Formula & Symmetry & Case & lab value & Functional & Remark & Result \\
\hline
InGaZnO4 & R3m & - & InGaZnO4 (amorphous): density = 5.9 g/cm³ (film, X-ray reflectivity) & DFT (PBEsol) & - & a-axis length 3.315 Å; unit-cell parameter c 25.75 Å; crystal density 6.382 g/cc; nearest-neighbor distance averaged over all atoms 1.982 Å; minimum first-shell distance around O 1.914 Å; longest O–neighbour distance in the first coordination sphere 2.194 Å \\
Pb2ZrSnO6 & I4mm & on the lattice of Pb2ZrTiO6 & - & DFT (PBEsol) & - & nearest-neighbor distance averaged over all atoms 2.111 Å; mean bond length between the Sn site and its 6 nearest neighbours 2.027 Å \\
CoCrS$_2$Br$_2$ & - & two-dimensional structure & - & optB86b-vdW & - & DOS within ~0.2 eV of E$_F$ 0.205 states/eV per atom; spin polarization around the Fermi energy 35.81 %; largest local magnetic moment (spin contribution) 2.797 Bohr magnetons \\
GaVCGe & P3m1 & - & - & DFT (PBE) & - & formation energy from the elements 0.52 eV per atom \\
Zn$_5$SSe$_2$Te$_2$ & R3m & - & - & Stillinger-Weber (force field) & - & K$_0$ 87 GPa \\
tetragonal SiS$_2$ & I-42d & (001) biaxial strain, ε = +1.6% & - & PET-OMAD-S (machine-learned potential) & - & lowest optical phonon frequency at Γ (imaginary shown as negative) 108.8 cm⁻¹ \\
PtTe & R-3m & (0001) biaxial strain, ε = -1% & unstrained PtTe (R-3m): volume = 22.65 Å³/atom (diffraction) & PBE+D3(BJ) & - & volume 22.0 Å^3/atom \\
lanarkite-type Pb$_2$MoO$_5$ & - & uniaxial ε_[010] = +2%, ε$_⊥$ = 0 & - & r2SCAN meta-GGA & - & nearest-neighbor distance averaged over all atoms 1.979 Å; minimum first-shell distance around O 1.768 Å; longest O–neighbour distance in the first coordination sphere 2.323 Å \\
NiSi & P6$_3$/mmc & - & - & r2SCAN meta-GGA & - & DOS within ~0.2 eV of E$_F$ 0.403 states/eV per atom; ⟨v$_F$⟩ 7.575 10⁵ m/s \\
GaCN$_2$ & P6$_3$/mmc & - & - & PET-OMAD-S (machine-learned potential) & without LO-TO splitting & top zone-centre optical mode 1938 cm⁻¹ \\
Pb$_3$Ti$_2$SiO$_9$ & P4/mmm & at 2.5 GPa & - & PET-OMat-S (machine-learned potential) & - & volume 11.7 Å^3/atom \\
YLuTa$_2$O$_8$ & P2 & - & - & DFT (PBE) & - & volume 12.5 Å^3/atom \\